Calculated properties

compound & space group & theory & volume per atom [Å3/atom] & experiment \\
\hline
RuGeSi & P4/nmm & PET-OMAD-S (machine-learned potential) & 14.9 & - \\
Al1 B8 In1 P6 Sb4 & Pm & r²SCAN+rVV10 & 16.3 & - \\
Ga1 In1 N5 Sc3 & Imm2 & HSE06 & 11.2 & - \\
HgHI & P1 & HSE06+D3 & 30.7 & - \\
Hf1 O1 & P$\bar{6}$2m & PBEsol & 12.3 & - \\
Ag3 Al3 Cu2 & R3m & PBEsol & 15.1 & - \\
MgVCo2 & P4/mmm & r2SCAN & 12.9 & - \\
As2 Ni4 P2 Pd3 Rh1 & I4mm & r2SCAN & 13.2 & - \\
Ba1 F8 Ra3 & Pm$\bar{3}$m & r2SCAN & 21.3 & - \\
In1 Sn1 Sr2 & P2$_1$/m & MACE-MPA-0 (machine-learned potential) & 35.8 & - \\
Hf3 Ir6 Sc2 Y1 & Immm & MACE-MPA-0 (machine-learned potential) & 17.8 & - \\
As1 Te2 Tl1 & R3m & PBEsol & 29.6 & - \\
In2CdGeSe4 & I-42m & r2SCAN & 27.3 & - \\
Hf2 In1 & P2$_1$/m & r2SCAN & 21.7 & - \\
Ta1 Ti3 & Imm2 & EAM (force field) & 17.8 & - \\
Al2 Cu4 In1 S4 Sc1 Se4 & C2 & HSE06 & 21.6 & - \\
O6 Pd2 Ti1 & P$\bar{3}$1m & SG4 & 10.2 & - \\
YHSe2 & P21/m & r²SCAN+D3(BJ) & 24.0 & - \\
Fe1 V2 & P$\bar{3}$m1 & r2SCAN & 11.9 & - \\
Co4Cu3PtNi6 & P1 & MACE-MPA-0 (machine-learned potential) & 11.6 & - \\
F1 H1 Mg1 O1 & Pmn2$_1$ & LDA & 8.4 & F1 H1 Mg1 O1 (Pnma): volume 9.10 Å³/atom (diffraction) \\
Ag5 Cu1 Sc4 & Cmmm & HSE06 & 19.0 & - \\
C4 Mo1 Si1 W2 & P3m1 & SevenNet-l3i5 (machine-learned potential) & 12.1 & - \\
Ba4SiBr4 & P-1 & HSE06 & 44.2 & - \\